Computed values

A15 Nb3Pb / r2SCAN meta-GGA / volume 19.4 Å³ per atom; vs experiment: volume 18.30 Å³/atom (diffraction)